{"compound": "ZrRh3B", "space_group": "Pm-3m", "system": "(100) slab", "method": "DFT (r2SCAN)", "specific surface energy [J/m²]": 2.19}
{"compound": "Zr3Ni6Al2", "space_group": "Im-3m", "method": "DFT (r2SCAN)", "magnetization M [μ_B/atom]": 0.00}
{"compound": "Nb3Al2C", "space_group": "P4132", "system": "(221) slab", "method": "DFT (r2SCAN)", "specific surface energy [J/m²]": 2.43}
{"compound": "CaNi5Sb3", "space_group": "Cmcm", "method": "DFT (r2SCAN)", "formation enthalpy [eV/atom]": -0.33}
{"compound": "LiGeSbSe3", "space_group": "Pmn21", "method": "r²SCAN+rVV10", "formation enthalpy [eV/atom]": -0.53}
{"compound": "TaRhTe4", "space_group": "Pmn21", "system": "(001) slab", "method": "r²SCAN+D4", "specific surface energy [J/m²]": 0.16}
{"compound": "CsAg2BiS3", "space_group": "P21/c", "method": "DFT (r2SCAN)", "ε_elec from r2SCAN": 7.49}
{"compound": "Rb3V5O14", "space_group": "P31m", "method": "r²SCANh", "mean atomic volume [Å3/atom]": 15.8, "experiment": "volume 15.76 Å³/atom (296 K, diffraction)"}